[WC] Cd3Zn2Se2Te3 (R3m, no. 160): computed direct band gap = 0.216 eV
[HSE06] HfGeO4 (hafnium germanate) (I4_1/amd, no. 141): computed direct band gap = 6.236 eV
[DSH] Li2MgZnN2 (R3m, no. 160), [11-20]–[1-100] shear strain: +1.5%: computed direct band gap = 3.125 eV
[DD-RSH-CAM] WMoTe4 (R3m, no. 160): computed direct band gap = 1.260 eV
[r2SCANh+SOC] PbSnO3 (lead metastannate) (C2/m, no. 12): computed direct band gap = 3.075 eV [measured: PbSnO3 (Fd-3m): band gap 2.8 eV (powder, UV-vis diffuse reflectance)]
[mBJ] Mg4ZnS5 (I-4m2, no. 119), in the unit cell of Mg4ZnSe5: computed direct band gap = 3.947 eV
[r2SCANh] GaAl5N5P (R3): computed direct band gap = 3.369 eV
[HISS] Ga3AlPAs3 (Amm2): computed direct band gap = 2.245 eV
[LC-ωPBE] Ga2AlN3 (I-4m2, no. 119): computed direct band gap = 9.296 eV [measured: Ga2AlN3 (alloy, P63mc): band gap 4.09 eV (film, photoluminescence peak)]
[HSEsol] K2NaBi (F-43m, no. 216): computed direct band gap = 0.480 eV
[HISS+SOC] WMo2S5Te (P3m1, no. 156), -0.5% (0001) biaxial strain: computed direct band gap = 0.857 eV
[N12] Na2TlInBr4 (P2/m, no. 10), +3% strain along [100], no Poisson relaxation: computed direct band gap = 2.641 eV
[r2SCAN+rVV10] skutterudite cobalt triantimonide, 1.5 GPa: computed direct band gap = 0.531 eV [measured: CoSb3 (skutterudite, Im-3) at ambient pressure: band gap 0.04 eV (single crystal, Shubnikov-de Haas)]
[HSE06] BaAs2P (C2/m, no. 12): computed direct band gap = 1.526 eV
[r2SCAN+rVV10] Ga4BSb5 (Imm2, no. 44): computed direct band gap = 0.304 eV
[HSE06] HgCd3STe3 (Amm2, no. 38): computed direct band gap = 0.525 eV, directional harmonic mean hole mass ⟨1/mh*⟩⁻¹ = 0.191 m₀
[TASK] LaTeF (P6_3/mmc, no. 194): computed direct band gap = 1.899 eV
[r²SCAN] AlB2N3 (Imm2): computed direct band gap = 3.934 eV
[HSE12] Mg2CdO3 (P-3m1, no. 164), 4 GPa: computed direct band gap = 4.469 eV
[r2SCAN+SOC] CdZnTe2 (Pmm2, no. 25), -1% (001) biaxial strain: computed direct band gap = 1.070 eV
[LDA] Cl3F (Cmc2_1, no. 36): computed direct band gap = 2.024 eV
[HSE12s] Ag2Ga2TeSe3 (C2, no. 5), in the unit cell of Ag2Al2TeSe3: computed direct band gap = 1.484 eV
[HISS] BeZnSn2As4 (I-42m, no. 121): computed direct band gap = 1.244 eV
[HSE12] Cd6Se5Te (P3m1): computed direct band gap = 1.178 eV